Computed values

Formula  Symmetry  System  experiment  Method  Remark  Result
cubic Co2FeSi  Fm-3m  -  a = 5.64 Å (298 K)  optB88-vdW  -  a 5.622 Å
hcp elemental terbium  -  -  volume 31.97 Å³/atom (diffraction)  r²SCAN  -  cell volume per atom 32.8 Å³/atom
orthorhombic AlLa  Cmcm  -  -  vdW-DF-cx  -  a 9.385 Å; unit cell dimension b 7.702 Å; c-axis length 5.681 Å
filled skutterudite CeOs4P12  -  -  a = 8.063 Å (filled skutterudite, LaFe4P12 type)  GGA-PBEsol  -  a 8.046 Å
sinoite (disilicon dinitride oxide)  -  -  shear modulus 92 GPa (ceramic, hot-pressed), Young's modulus 220 GPa (ceramic, hot-pressed), Poisson's ratio 0.2 (ceramic, extrapolated to zero porosity, MgO additive, ultrasonic phase comparison)  rev-vdW-DF2  -  aggregate shear modulus 92.5 GPa; isotropic Young's modulus 219 GPa; aggregate Poisson's ratio 0.183; c11 279 GPa; c12 59.7 GPa; c13 40.4 GPa
wurtzite cadmium monosulfide  -  on the r2SCAN+rVV10 structure  band gap 2.42 eV (hexagonal)  r2SCAN0  -  calculated minimum vertical gap between the valence and conduction bands 3.15 eV
half-Heusler yttrium platinum antimonide  -  -  -  HSEsol  -  ΔEf -1.45 eV atom⁻¹
TlSe-type thallium monosulfide  -  -  formation enthalpy -52.72 kJ/mol (298 K)  revPBE  -  ΔEf -0.18 eV atom⁻¹
orthorhombic B3Ba5FO9  Pnma  -  a = 7.608, b = 14.83, c = 10.287 Å (orthorhombic, Sr5(BO3)3F type, Pnma setting, X-ray diffraction, on the paper's own axes)  rev-vdW-DF2  -  a 7.593 Å; unit cell dimension b 14.784 Å; c-axis length 10.302 Å
chalcopyrite copper thiogallate  I-42d  -  band gap 2.4 eV (chalcopyrite, 300 K)  BEEF-vdW  -  calculated minimum vertical gap between the valence and conduction bands 0.68 eV
AgAlTe2  I-42d  -  -  r²SCAN  -  ΔEf -0.44 eV atom⁻¹
Heusler GeLiPd2  Fm-3m  -  -  vdW-DF-cx  -  cell volume per atom 13.5 Å³/atom
zinc-blende gallium monophosphide  -  -  C44 70.47 GPa (single crystal, 300 K)  r2SCAN+D3  -  c33 145 GPa; c44 74.5 GPa; c66 74.5 GPa
monoclinic Ni3Sn4  C2/m  -  a = 12.214, b = 4.06, c = 5.219 Å (diffraction, on the paper's own axes)  PBE+D3  -  a 12.152 Å; unit cell dimension b 4.048 Å; c-axis length 5.216 Å; angle between the a and c axes 105.29 degrees
tetragonal γ-lithium aluminium oxide  -  -  a = 5.169, c = 6.268 Å (γ, tetragonal)  r2SCANh  -  a 5.147 Å; c-axis length 6.226 Å
ZrO2  P42/nmc  -  ZrO2 (baddeleyite, P21/c): size of the birefringence 0.07 (single crystal, at 589 nm); ZrO2 (tetragonal, P42/nmc): refractive index 2.05 (film, visible region, approximate)  BLYP  of the electrons alone, at long wavelengths  RI 2.31; optical birefringence 0.179
monoclinic AlCa2NbO6  P21/c  -  -  revPBE+D3  -  optical dielectric constant 4.56
Ba5Nb4O15  P-3m1  on the r2SCAN structure  band gap 3.8 eV  G₀W₀@PBE  -  calculated band gap 4.43 eV
rhombohedral diantimony tritelluride  -  -  volume 31.97 Å³/atom (302 K, diffraction)  revPBE+D3  -  cell volume per atom 30.6 Å³/atom
zinc-blende indium monoantimonide  F-43m  -  formation enthalpy -30.5 kJ/mol (zincblende, 300 K)  BLYP  -  ΔEf -0.21 eV atom⁻¹
NaFeO2  Pna21  -  -  optB88-vdW  -  calculated band gap 1.54 eV
chalcopyrite silver thioaluminate  I-42d  -  -  HSE  -  ΔEf -0.90 eV atom⁻¹
BaNd2ZnO5  I4/mcm  -  static permittivity 22.6 (ceramic, microwave frequency)  B3LYP  -  static dielectric constant ε0 30.0
monoclinic Ba3O13V4  C2/c  -  volume 16.68 Å³/atom (diffraction)  B3LYP  it relaxed far from the starting structure  cell volume per atom 17.8 Å³/atom